Crystal & Symmetry & System & Theory & Remark & Result & observed \\
\hline
orthorhombic Hg5S4Se & Imm2 & - & Stillinger-Weber (force field) & - & Voigt–Reuss–Hill shear modulus 22.99 GPa; Hill-averaged Young's modulus 61.69 GPa; Poisson's ratio (Voigt–Reuss–Hill average) 0.341; longitudinal sound velocity v_l (polycrystalline) 3.493 km/s; polycrystalline shear wave velocity 1.714 km/s; Debye temperature (elastic) 194.3 K & - \\
rhombohedral PdNiCl6 & R-3 & - & GGA-PBEsol & not the ground state; without LO-TO splitting & highest-frequency Γ mode without LO–TO splitting 315 1/cm & - \\
orthorhombic Cs2AuAs & Cmcm & (001) biaxial strain, ε = -0.75% & PET-MAD-S 1.6 (machine-learned potential) & - & volume 36.9 Å³/atom & - \\
orthorhombic MgAgZn & Imma & - & MACE-MPA-0 (machine-learned potential) & - & volume 18.0 Å³/atom & - \\
Cu3BiS4 & P-43m & - & LDA & - & near-Fermi-level density of states (DOS, window half-width ≈ 0.2 eV) 0.537 states/eV per atom & - \\
tetragonal ZnTl2SiP4 & I-42m & - & r²SCAN & doubtful & effective mass of electrons 0.13 m_0 & - \\
SrRhNi & Imma & - & HSE06 & doubtful: it includes the strain energy of another functional's geometry & ΔH_f -0.13 eV/atom & - \\
trigonal Sn3SSe3Te2 & P3m1 & - & r²SCAN & - & near-Fermi-level density of states (DOS, window half-width ≈ 0.2 eV) 0.198 states/eV per atom & - \\
trigonal BaMgPd2Zn2 & P-3m1 & - & PET-OMAD-S (machine-learned potential) & - & volume 20.9 Å³/atom & - \\
monoclinic Sn2TeSe5S & Cm & - & r2SCAN+D3(BJ) & - & S–neighbour distance averaged over the 3 closest atoms 2.628 Å; Se–neighbour distance averaged over the 3 closest atoms 2.743 Å & - \\
rhombohedral HfTi2Se6 & R-3 & - & rVV10 & - & minimum optical phonon frequency ω_min at the Γ point (imaginary modes negative) 63.39 1/cm & - \\
tetragonal SrAg2O2 & I4_1/amd & - & r2SCAN+D4 & - & ΔH_f -1.30 eV/atom & - \\
rhombohedral KTlPb2Cl6 & R3 & - & LDA & doubtful: it relaxed to a cell whose proportions differ from the given one's by over 8% & theoretical band-gap energy 3.15 eV & - \\
tetragonal InB4P3As2 & I-4m2 & - & PET-MAD-S 1.6 (machine-learned potential) & - & volume 15.4 Å³/atom & - \\
In3AlN2Sb2 & Pmm2 & - & HSE06 & - & theoretical band-gap energy 0.00 eV & - \\
cubic IrRhCuSi & F-43m & - & LDA & - & volume 12.3 Å³/atom & - \\
rhombohedral NaLi2As & R3m & in the NaLi2P lattice & TASK & - & theoretical band-gap energy 1.73 eV & - \\
tetragonal MgWPt2 & P4/mmm & - & HSE06 & - & near-Fermi-level density of states (DOS, window half-width ≈ 0.2 eV) 0.430 states/eV per atom & - \\
rock-salt tantalum carbide & - & shear strain of +0.75% between the [001] and [110] directions & LDA & - & near-Fermi-level density of states (DOS, window half-width ≈ 0.2 eV) 0.308 states/eV per atom; Fermi velocity averaged over the Fermi surface 9.546 10⁵ m/s; ħω_p (directional average) 8.328 eV; bulk resistivity × MFP, directional mean 6.894 10⁻¹⁶ Ω m²; strain energy per atom 0.377 meV atom⁻¹; τ 1.498 GPa & unstrained TaC (Fm-3m): plasma energy = 7.9 eV (fit to optical phase data) \\
rhombohedral InB4NP4 & R3m & - & SG4 & doubtful: the gap is so narrow that the bands may be inverted & effective mass of electrons 0.37 m_0 & - \\
BaSrAsI & R3m & +1.6% biaxial strain in the (11-20) plane & vdW-DF2 & - & strain energy per atom 3.030 meV atom⁻¹; mean in-plane stress σ_∥ (positive = tensile) 0.739 GPa & - \\
rhombohedral GaAlNAs & R3m & - & BEEF-vdW & - & near-Fermi-level density of states (DOS, window half-width ≈ 0.2 eV) 0.127 states/eV per atom & - \\
rhombohedral pentacopper silicide (Cu5Si) & R32 & - & r²SCAN & - & resistivity ρ at 300 K 7.8 uOhm cm & - \\
SrMnSn & P4/nmm & - & r2SCAN+rVV10 & - & ΔH_f -0.58 eV/atom & - \\